Computed values

* Y2C electride (R-3m): r2SCAN0 volume 23.1 Å³ per atom; vs experimental value: volume 22.71 Å³/atom (diffraction)
* CsCl-type CsI (Pm$\bar{3}$m, no. 221): r2SCAN+D3 highest phonon at Γ with LO-TO splitting 89.6 cm⁻¹, LO phonon at Γ 89.6 cm⁻¹; vs experimental value: zone-centre LO phonon 90 cm⁻¹ (CsCl type)
* Ge$_{3}$NiY (Cmmm, no. 65): r2SCAN0 lattice constant a 4.029 Å, lattice constant b 21.381 Å, lattice constant c 4.063 Å; vs experimental value: a = 4.054, b = 21.52, c = 4.062 Å (orthorhombic SmNiGe3-type, 300 K, Cmmm setting, powder x-ray diffraction with Si reference, on the paper's own axes)
* LaCuOS (P4/nmm): B3LYP formation energy -2.29 eV per atom
* sulvanite Cu3VS4 (P-43m): r2SCAN0 calculated band gap 2.93 eV; vs experimental value: optical gap 1.3 eV (at an unstated temperature, by infrared absorption)
* monoclinic As$_{2}$Zn: DFT-PBEsol formation energy -0.11 eV per atom; vs experimental value: formation enthalpy -73.61 kJ/mol (emf of a molten-salt cell)
* FeGe$_{3}$K$_{2}$Se$_{8}$ (P2$_{1}$, no. 4): vdW-DF-cx lattice constant a 7.395 Å, lattice constant b 12.094 Å, lattice constant c 17.475 Å, cell angle β 95.82 degrees
* HgO$_{4}$S (Pmn2$_{1}$, no. 31): HSE06+D3 volume 12.6 Å³ per atom; vs experimental value: volume 12.65 Å³/atom (diffraction)